monoclinic W₂CuTmO₈ (P2/c, No. 13) was studied in DFT-HSE06 (remark: 4f levels left out), where its calculated direct band gap equals 2.56 eV and its calculated band gap including spin-orbit coupling equals 2.36 eV. monoclinic Sc₂Si₂O₇(101̄) (P2₁/c, No. 14) was studied in DFT-r2SCAN, where its surface energy γ equals 1.17 J m⁻². Within DFT-HSE06, triclinic RuSi₄P₄ (P1, No. 1) is found to have a calculated direct band gap of 2.42 eV, a calculated band gap including spin-orbit coupling of 2.19 eV, a crystal density of 3.74 g/cm^3 and a decomposition energy (negative if stable) of -80 meV/atom. Experimentally, it has a band gap of 1.9 eV (powder, diffuse reflectance). Hf5Ge3 (P63/mcm) (no spin) was studied in DFT-r2SCAN, where its crystal density equals 12.15 g/cm^3, its E_coh equals 6.17 eV per atom and its D(EF) equals 0.37 per eV per atom. Within DFT-r2SCAN, tetragonal CaSb₂S₂F₄ (I4/mmm, No. 139) is found to have a calculated electronic band gap of 1.93 eV. Within DFT-r2SCAN, cubic Sn₄Li₁₅ (I4̄3d, No. 220) is found to have a formation energy of -0.40 eV per atom. zinc-blende CrAs was studied in DFT-r2SCAN, where its magnetic moment per atom equals 1.50 μB per atom. Measurements on CrAs (zincblende, F-43m) find a saturation moment per atom of 1.5 μB (film, 300 K, epitaxial on GaAs(001), field in plane, SQUID magnetometry). F at infinite dilution in monoclinic Nb₅C₂ (C2/c, No. 15) was studied in DFT-r2SCAN, where its heat of solution of fluorine on the carbon sublattice equals -2.55 eV, its enthalpy of solution of F substituting for C at the solubility limit equals 1.68 eV and its volume change per F atom substituting for C equals 1.4 Å^3. orthorhombic Ti₃O (Cmmm, No. 65) (spin-unpolarized) was studied in DFT-r2SCAN, where its crystal density equals 4.96 g/cm^3, its E_coh equals 5.75 eV per atom and its D(EF) equals 0.509 per eV per atom. Within DFT-HSE06, rhombohedral Nb₆PbCs₂Cl₁₈ (R3̄, No. 148) is found to have a calculated direct band gap of 1.62 eV and a calculated band gap including spin-orbit coupling of 1.55 eV. Within a fit to the RPA's screening (on r2SCAN's bands), monoclinic SbB₁₅Se₁₆ (Cm, No. 8) is found to have an inverse screening length of 1.27 Å⁻¹. tetragonal Ga₅PtTm(112) (P4/mmm, No. 123) was studied in DFT-r2SCAN, where its adsorption energy of intact H₂ (r²SCAN) equals -0.26 eV. rhombohedral MoWCr₂Ba₄O₁₂ (R3̄m, No. 166) was studied in DFT-r2SCAN, where its formation energy equals -2.78 eV per atom. cubic PbPd₃(111) (Pm3̄m, No. 221) was studied in DFT-r2SCAN (remark: on (111), with the saddle 0.42 eV below the gas), where its kinetic barrier to dissociative adsorption of H₂S gas with the r2SCAN meta-GGA equals 0.00 eV. orthorhombic Pd₅MnMg₂(041) (Pbam, No. 55) was studied in DFT-r2SCAN (remark: on (041), S next to Mg, Mn and Pd, H to Mn and Pd), where its adsorption energy ΔE_ads of H₂S dissociated into neighboring fragments, calculated with r2SCAN equals -1.32 eV. Within r2SCAN+rVV10, cubic AlSb (F4̄3m, No. 216) is found to have a mean atomic volume of 29.2 Å^3/atom. Experiment gives it a volume of 28.86 Å³/atom (diffraction).